derived from HSE06, and from the study of self-trapping (r2SCAN, with the carrier's self-interaction removed), with any spin-orbit correction predicts that Bi4MgO9 [P2/c] has a computed band gap, with any spin-orbit shift, less the depth of the self-trapped hole's level of 1.64 eV.

G₀W₀@r2SCAN (with r2SCAN's spin-orbit coupling added) gives ternary skutterudite Rh2Ge3Se3 [R-3] a computed least direct gap by G0W0 with spin-orbit coupling of 1.13 eV and a computed excess of the least direct gap over the band gap by G0W0 with spin-orbit coupling of 0.04 eV.

DFT-r2SCAN gives HoMn2Ge2 [I4/mmm] a shear modulus of 51 GPa and a Young's modulus of 128 GPa.

DFT-HSE06 predicts that ZrMoO4 [P2/c, No. 13] has a computed band gap of 1.36 eV.

HSE06+D3 gives PbPd8O2(Se2O5)7(SeO3) [P1, No. 1] a net magnetic moment of 0.03 μB/atom.

r2SCAN+rVV10 predicts that the (110) surface of Sr2CaTi3O9 [P4/mmm] (atoms: as cut, against: water) has a semilocal ionisation energy of 8.11 eV and a semilocal electron affinity of 5.83 eV.

DFT-r2SCAN predicts that TiPt6Ga [P4/mmm, No. 123] has a shear modulus of 91 GPa and a Young's modulus of 242 GPa.

DFT-r2SCAN gives Tl2Ni3S4 [Fmmm, No. 69] a volume of 20.8 Å³/atom.

r2SCANh gives BaNb2O6 [Pmma, No. 51] a computed band gap of 3.15 eV. As measured, BaNb2O6 (C2221) has a band gap of 3.84 eV (powder, diffuse reflectance).

r2SCAN+rVV10 predicts that Rb3Br2Cl [I4/mmm, No. 139] has a density of 3.25 g/cm³, an energy above competing phases of 10 meV/atom and a cohesive energy of 3.20 eV/atom.

DD-r2SCANH gives orthorhombic MgSiN2 [Pna2_1, No. 33] an excess of the least direct gap over the band gap by DD-r2SCANH of 0.45 eV.

r2SCANh predicts that Sr16AlRh7Ta8O48 [I4/m, No. 87] has a formation energy of -2.85 eV/atom.

DFT-HSE06 gives CuGeAsSe [R3m, No. 160] a density of 5.49 g/cm³ and an energy above competing phases of -10 meV/atom.

DFT-r2SCAN predicts that the (010) surface of monoclinic ZnWO4 has a surface energy of 0.47 J/m2.

r2SCAN+rVV10 predicts that BaInBi [Pnma, No. 62] has a density of 7.10 g/cm³, a cohesive energy of 3.19 eV/atom and a states at Fermi level of 0.22 per eV per atom.

DFT-r2SCAN predicts that Sr3Au2 [R-3, No. 148] has a density of 6.56 g/cm³, an energy above competing phases of -6 meV/atom, a cohesive energy of 3.14 eV/atom and a states at Fermi level of 0.54 per eV per atom.

RPBE predicts that the (111) surface of Cu3Au-type Pt3In (remark: on (111), nearest to Pt) has a barrier to splitting gaseous H2 in RPBE of 0.17 eV and a transition-state energy for splitting H2 in RPBE of 0.17 eV.

DFT-r2SCAN gives Nd2Sn2O7 [Fd-3m] (remark: 4f moments left out) a net magnetic moment of 0.00 μB/atom.

DFT-PBEsol predicts that the (010) surface of CrB-type HfAl has a surface energy of 1.91 J/m2.

DFT-PBEsol predicts that TaMn3 [P3m1, No. 156] has a formation energy of -0.15 eV/atom.

DFT-r2SCAN gives B2 RhZn a formation energy of -0.43 eV/atom.

fully quasi-harmonic phonons in HSE06 (with r2SCAN's k-mesh correction) predicts that MgGeAs2 [I-42d] has a mean linear thermal expansion at 300 K in the full quasi-harmonic approximation by HSE06 of 5.2 10⁻⁶/K.

the RPA on parting layers (on PBEsol's orbitals, with r2SCAN+rVV10's spacing and relaxation) predicts that PbBiS2F [P4/nmm] has an exfoliation energy by the RPA of 35.5 meV/Å².

r2SCAN+rVV10 gives CsGaS3 [P2_1/c, No. 14] a volume of 28.3 Å³/atom.